Sr3LaMgIn3 (space group R3m, rhombohedral) was studied in DFT-HSE06 (remark: doubtful: it includes the strain energy of another functional's geometry), where its mixing enthalpy with respect to R-3m La4MgIn3 and R-3m Sr4MgIn3 equals 13.68 meV atom⁻¹.

Re substituting for Mn in Ti2MnIr2CoAl2 (space group P-4m2) (1 in 4) was studied in PBEsol+DMFT, where its largest lasting magnetic moment of any d shell in the paramagnetic regime equals 0.799 μ_B and its max. d-shell μ_inst equals 2.038 μ_B.

Within DFT-PBEsol, V_In⁰ (site 1 of 2) in ScIn3Al4N8 (space group C2, monoclinic) (32-site supercell) (remark: doubtful: the cell, or its vacuum, may be too small for this result) is found to have a theoretical widest band gap in the vicinity of the Fermi level of 1.247 eV and a theoretical gap between the highest occupied and lowest unoccupied levels of 0.210 eV.

Within DFT-r2SCAN, a neutral Al vacancy (site 2 of 2) in GaAl3Sb4 (space group I-42m) (32-atom cell) is found to have an average outward relaxation of the first-neighbor shell around the defect of -0.115 Å and a greatest distance moved by any host atom of 0.127 Å.

Ni substituting for Pt in Ir3Pt (space group P4/mmm) (1 in 8) was studied in DFT-r2SCAN, where its ΔE_sub equals 0.0 eV.

Sb_Cu in orthorhombic copper metagermanate (substitution level 1/8) was studied in r2SCAN0 (remark: not the ground state), where its theoretical widest band gap in the vicinity of the Fermi level equals 2.911 eV, its theoretical gap between the highest occupied and lowest unoccupied levels equals 0.771 eV, its net spin magnetisation per cell equals 6 μ_B and its maximum local spin moment equals 0.820 μ_B. Measurements on undoped CuGeO3 (orthorhombic chain germanate, Pmma) find a band gap of 3.5 eV (optical absorption).

MoCr7 (space group R-3m, rhombohedral) was studied in DFT-r2SCAN, where its N(E) within ~0.4 eV of E_F equals 0.711 states/eV per atom.

Within DFT-HSE06, V_Ga⁰ (8-fold site) in BaMg6Ga4 (space group P-6m2, hexagonal) (33-site supercell) is found to have a N(E) within ~0.4 eV of E_F of 0.282 states/eV per atom.

Within EAM (force field), Ti6MoCo5 (space group Cmmm, orthorhombic) is found to have a volume of 15 Å^3/atom.

P_S (next to 1 Cu and 3 Ti) in Cu2CoTi3S8 (space group R-3m, rhombohedral) (substitution level 1/16) was studied in optPBE-vdW, where its N(E) within ~0.4 eV of E_F equals 0.453 states/eV per atom, its spin polarization near E_F equals 5.65 %, its net spin magnetisation per cell equals 0.440 μ_B and its maximum local spin moment equals 0.175 μ_B.

Within DFT-r2SCAN, Ti6Pb2O (10-10) (space group P-3m1, trigonal) (20.6 Å thick) is found to have an E_surf of 1.3 J/m².

Within DFT-HSE06, V_Se⁰ (site 4 of 6) in Ag2In2SiSe6 (space group Cc, monoclinic) (44-site supercell) is found to have a theoretical widest band gap in the vicinity of the Fermi level of 1.672 eV and a theoretical gap between the highest occupied and lowest unoccupied levels of 1.672 eV. Experimentally, undoped Ag2In2SiSe6 (Cc) has an optical gap of 1.72 eV (single crystal, 200 K).

Within HISS, Bi_Se in a sheet of ordered SnS1.5Se0.5 (substitution level 1/6) is found to have a theoretical widest band gap in the vicinity of the Fermi level of 0.865 eV, a theoretical gap between the highest occupied and lowest unoccupied levels of 0.865 eV, a net spin magnetisation per cell of 1 μ_B and a maximum local spin moment of 0.308 μ_B.

A neutral Ga-on-Y antisite in YPt6Ga (space group P4/mmm) (32-atom cell) was studied in HISS, where its N(E) within ~0.4 eV of E_F equals 0.448 states/eV per atom.

Se_As (next to 3 Al and 1 In) in In5Al3As2Sb6 (space group Pm, monoclinic) (substitution level 1/4) was studied in DFT-PBEsol (remark: doubtful), where its ΔE_sub equals -0.1 eV.

Within r2SCAN+SOC, the (001) surface of ZrAuAl2 (space group Cmcm) (13.4 Å film) is found to have a N(E) within ~0.2 eV of E_F of 0.638 states/eV per atom.

Ga3AlAs3Sb (11-20) (space group R3m, rhombohedral) (4.1 Å thick) was studied in DFT-HSE06, where its theoretical VBM–CBM gap equals 2.2 eV.

Within DFT-HSE06, I_i⁰ in caesium calcium iodide (space group R-3c, rhombohedral) (30-site supercell) (remark: doubtful: the cell, or its vacuum, may be too small for this result) is found to have a greatest distance moved by any host atom of 1.499 Å.

LaPd2Sb2 (100) (space group P4/nmm, tetragonal) (7.0 Å thick) was studied in DFT-PBEsol, where its electron work function equals 4.1 eV.

Pt4NiPd3Au4Ga4 (space group I4mm, tetragonal) was studied in HSE12s, where its N(E) within ~0.4 eV of E_F equals 0.219 states/eV per atom and its mixing enthalpy with respect to P4mm PtPdAuGa and P4mm PtNiAuGa equals 10.03 meV atom⁻¹.

Within DFT-PBEsol, Sr4SnSiO8 (space group F222, orthorhombic) is found to have a relative permittivity ε_r (electronic contribution, averaged over directions) of 3.329 and a long-wavelength index of refraction (isotropic average) of 1.825.

Ge substituting for Mg in Mg2C (space group Fm-3m) (1 in 32) was studied in optPBE-vdW (remark: doubtful), where its net spin magnetisation per cell equals 0.222 μ_B and its maximum local spin moment equals 0.025 μ_B.

Cd_Mo in D019 MoCo3 (substitution level 1/6) was studied in r2SCAN+rVV10, where its ΔE_sub equals 2.0 eV.

nickel monoselenide (0001) (space group P63/m, hexagonal) (5.6 Å thick) was studied in PBEsol+DMFT, where its largest lasting magnetic moment of any d shell in the paramagnetic regime equals 0.193 μ_B, its max. d-shell μ_inst equals 1.085 μ_B and its m*/m_band equals 1.425.

Within DFT-HSE06, the (11-20) surface of SrCa3Cu4 (space group P3m1) (6.2 Å film) is found to have a theoretical VBM–CBM gap of 0.0 eV.

Re substituting for Pt in L12 Pt3Ag (space group Pm-3m) (1 in 24) was studied in DFT-r2SCAN (remark: doubtful), where its ΔE_sub equals 0.7 eV.

Within r2SCAN+D3(BJ)-ATM, V_Mg⁰ (site 1 of 2) in Mg3CdZn2O6 (space group C222, orthorhombic) (48-site supercell) is found to have a net spin magnetisation per cell of 2 μ_B and a maximum local spin moment of 0.414 μ_B.

Nb2VS6 (space group P-31m) was studied in DFT-PBEsol, where its N(E) within ~0.4 eV of E_F equals 0.640 states/eV per atom.

Within MS1, Ti_Y in KYIn2Cl6 (space group R3, rhombohedral) (substitution level 1/4) is found to have a theoretical widest band gap in the vicinity of the Fermi level of 1.558 eV and a theoretical gap between the highest occupied and lowest unoccupied levels of 0.000 eV.

Within PET-MAD-S 1.6+D3(BJ) (machine-learned potential), NaAlPH (space group Cmc21) is found to have a volume of 17 Å^3/atom.

La2Ni2GeAs (space group P-6m2, hexagonal) was studied in r2SCAN+rVV10, where its N(E) within ~0.4 eV of E_F equals 0.653 states/eV per atom.

The (11-20) surface of Hf4AuGaN2 (space group P-6m2) (8.0 Å film) was studied in DFT-PBEsol (remark: doubtful: the k-mesh, or the interpolation on it, may be too coarse), where its N(E) within ~0.2 eV of E_F equals 0.595 states/eV per atom.